When MgZn3Se3Te (Pmm2) is calculated with PET-OMAD-S (machine-learned potential) (remark: without LO-TO splitting), the ω_max(Γ) is 309 cm-1.
We ran DFT-r2SCAN on monoclinic ZnWO₄ (+1.2% uniaxial strain along [001]) and found that its length of lattice vector a is 4.656 Å, its b lattice parameter is 5.699 Å, its lattice parameter c is 4.971 Å, its crystallographic density Dx is 7.885 g cm⁻³, its mean nearest-neighbour (NN) spacing is 1.870 Å and its smallest first-neighbour distance of tungsten is 1.790 Å. Measurements on ZnWO4 (P2/c) find a = 4.693, b = 5.721, c = 4.928 Å (diffraction, on the paper's own axes). Measurements on unstrained ZnWO4 (P2/c) find a density of 7.8 g/cm³ (experimental density).